Calculated properties

SnNS$_{3}$ (R$\bar{3}$, No. 148), -3.6% strain applied along the [11$\bar{2}$0] axis by vdW-DF-cx → density of states within about 0.2 eV of the Fermi level 0.230 states/eV per atom
C$_{2}$H$_{8}$CaN$_{2}$O$_{4}$Te$_{2}$ (P2$_{1}$/c, No. 14), 8 GPa by r²SCAN+rVV10 → density 3.486 g/cm³, mean distance to the nearest neighbour 1.193 Å, mean distance from the Ca site to its 6 nearest neighbours 2.399 Å
Rh2CoAl3 (P4/mmm) by WC (remark: doubtful: the smearing may have much effect on the result) → net magnetic moment 0.03 μB per atom
WZr$_{8}$ (I4/mmm, No. 139), (001) plane strained biaxially by -1% by hybrid DFT (HSE06) → theoretical band gap 0.00 eV
In$_{6}$N$_{5}$As (P31m, No. 157), -1.6% strain applied along the [11$\bar{2}$0] axis by DFT (r2SCAN) → mean transverse strain 0.500 %
AlIn$_{5}$As$_{4}$Sb$_{2}$ (Pmm2, No. 25), +5.4% shear deformation between [010] and [100] by M11 → theoretical smallest direct gap 4.329 eV
alpha-tetrathiafulvalene (C6H4S4) (P21/c), at 2 GPa by rVV10 → volume 12.3 Å³ per atom [expt.: C6H4S4 (P21/c) at ambient pressure: volume = 13.85 Å³/atom (98 K, diffraction)]
hexagonal WC, -1.5% strain applied along the [11$\bar{2}$0] axis by hybrid DFT (HSE06) → volume 10.2 Å³ per atom [expt.: unstrained WC (P-6m2): volume = 10.32 Å³/atom (diffraction)]
Ti$_{3}$ScSi$_{2}$ (Fmm2, No. 42) by PET-OMat-S (machine-learned potential) → volume 16.6 Å³ per atom
C16H11IO (P1) by rVV10 → formation energy -0.12 eV per atom
Ni$_{3}$Fe$_{2}$V (P4/mmm, No. 123) by MACE-MPA-0 (machine-learned potential) → volume 11.6 Å³ per atom
InV$_{2}$N (R3m, No. 160) by DFT (r2SCAN) → density 7.376 g/cm³, mean distance to the nearest neighbour 2.230 Å, lattice constant a 2.977 Å, lattice constant c 20.30 Å, mean distance from the V site to its 3 nearest neighbours 2.011 Å